Calculated properties

According to PET-OMat-S+D3(BJ) (machine-learned potential), GaN8ScY6 (C2/m) (under uniaxial strain of -1% in the [001] direction) has a volume of 13.3 Å³ per atom. According to TPSS, O6STe (R-3) (at p = 3 GPa) has a volume of 9.6 Å³ per atom. At the PBE level, TaNbN2 (Pm) (-2% biaxial strain in the (001) plane) shows a volume of 10.6 Å³ per atom. Measurements on unstrained Al2O3 (R-3c) find a volume of 8.49 Å³/atom (diffraction). At the rigid-ion Morse (force field) level, alumina (R-3) (biaxially strained by -3% in the (0001) plane) shows a volume of 8.3 Å³ per atom. When Li3PO4 (Pnma) is measured, the volume is 9.83 Å³/atom (diffraction). At the PBE level, lithium phosphate (Pnma) shows a volume of 10.1 Å³ per atom. According to CHGNet 0.3.0 (machine-learned potential), BaCaO6Ti2 (P4/mmm) (under uniaxial strain of +1.6% in the [110] direction) has a volume of 12.5 Å³ per atom. According to SevenNet-l3i5 (machine-learned potential), AsCdMg2P (P3m1) (biaxially strained by +1.2% in the (0001) plane) has a volume of 21.5 Å³ per atom. Measurements on AgBr (Fm-3m) find a volume of 24.04 Å³/atom (diffraction). According to PET-OMAD-S (machine-learned potential), B3 silver bromide has a volume of 28.9 Å³ per atom.